Simulation summary

MACE-MPA-0 (machine-learned potential) run on Cs2HgBiCl6 (space group P4/mmm, No. 123) (remark: without LO-TO splitting) finished: highest optical phonon frequency at Γ = 219 cm-1
DFT-PBE run on Zr2N2O (space group P21/m), -3% biaxial strain in the (001) plane (remark: without LO-TO splitting) finished: highest optical phonon frequency at Γ = 664 cm-1
DFT-PBEsol run on Zn3GaN (space group Pm-3m, No. 221) (remark: without LO-TO splitting) finished: highest optical phonon frequency at Γ = 398 cm-1
DFT-PBE run on NaYF4 (space group R-3m) (remark: doubtful; without LO-TO splitting) finished: highest optical phonon frequency at Γ = 442 cm-1
MACE-MPA-0 (machine-learned potential) run on C15 ZrV2, -2.4% (001) biaxial strain (remark: without LO-TO splitting) finished: highest optical phonon frequency at Γ = 149 cm-1
PET-OMat-S (machine-learned potential) run on Al8C3Ge3 (space group C2/m) (remark: without LO-TO splitting) finished: highest optical phonon frequency at Γ = 715 cm-1
optB88-vdW run on 1T-NbSe2 (space group P-3m1), -3% biaxial strain in the (0001) plane (remark: without LO-TO splitting) finished: highest optical phonon frequency at Γ = 312 cm-1
AM05 run on Ge3Si5 (space group Cmm2), +1.6% uniaxial strain along [010] (remark: without LO-TO splitting) finished: highest optical phonon frequency at Γ = 480 cm-1
MACE-MPA-0 (machine-learned potential) run on HfSc3N4 (space group Pm-3m, No. 221), under uniaxial strain of +1.5% in the [001] direction (remark: without LO-TO splitting) finished: highest optical phonon frequency at Γ = 504 cm-1
DFT-PBE run on Hg2Cd (space group I4/mmm, No. 139), at the lattice parameters of Hf2Cd (remark: without LO-TO splitting) finished: highest optical phonon frequency at Γ = 103 cm-1
MACE-MPA-0 (machine-learned potential) run on LiPdSn2 (space group Fm-3m, No. 225) (remark: without LO-TO splitting) finished: highest optical phonon frequency at Γ = 226 cm-1
MACE-MPA-0 (machine-learned potential) run on SrCdOsO4 (space group I4mm) (remark: without LO-TO splitting) finished: highest optical phonon frequency at Γ = 768 cm-1
DFT-PBEsol run on TaWAs2 (space group Pmm2, No. 25) (remark: without LO-TO splitting) finished: highest optical phonon frequency at Γ = 272 cm-1
PBE+D3(BJ) run on platinum(IV) sulfide (space group P-3m1, No. 164), +0.8% (0001) biaxial strain (remark: without LO-TO splitting) finished: highest optical phonon frequency at Γ = 330 cm-1 [observed: PtS2 (P-3m1): highest zone-centre phonon = 343 cm⁻¹ (film, Raman)]
SevenNet-l3i5 (machine-learned potential) run on Fe3Pt2 (space group P4/mmm, No. 123) (remark: without LO-TO splitting) finished: highest optical phonon frequency at Γ = 333 cm-1
MACE-MPA-0 (machine-learned potential) run on TaNbC (space group P-3m1, No. 164) (remark: without LO-TO splitting) finished: highest optical phonon frequency at Γ = 564 cm-1
MACE-MPA-0+D3(BJ) (machine-learned potential) run on Ga2TeSe (space group R3m), at 1 GPa (remark: without LO-TO splitting) finished: highest optical phonon frequency at Γ = 273 cm-1
DFT (LDA) run on α-stannous oxide, +0.8% (100) biaxial strain (remark: without LO-TO splitting) finished: highest optical phonon frequency at Γ = 471 cm-1
MACE-MPA-0 (machine-learned potential) run on MnFe2Co (space group Pmmm, No. 47) (remark: without LO-TO splitting) finished: highest optical phonon frequency at Γ = 279 cm-1
PET-OMat-S (machine-learned potential) run on RuGe (space group Pm-3m, No. 221), under uniaxial strain of +1.2% in the [001] direction (remark: without LO-TO splitting) finished: highest optical phonon frequency at Γ = 155 cm-1
DFT-PBE run on InGa2AlO6 (space group R3, No. 146) (remark: without LO-TO splitting) finished: highest optical phonon frequency at Γ = 645 cm-1
GFN1-xTB (tight binding) run on NaAg3Cl4 (space group P-43m, No. 215) (remark: without LO-TO splitting) finished: highest optical phonon frequency at Γ = 227 cm-1
PET-OMAD-S (machine-learned potential) run on GaAl2Sb3 (space group P3m1, No. 156), under uniaxial strain of -1.2% in the [0001] direction (remark: without LO-TO splitting) finished: highest optical phonon frequency at Γ = 327 cm-1
DFT-PBE run on LiNbWO6 (space group R3, No. 146) (remark: without LO-TO splitting) finished: highest optical phonon frequency at Γ = 941 cm-1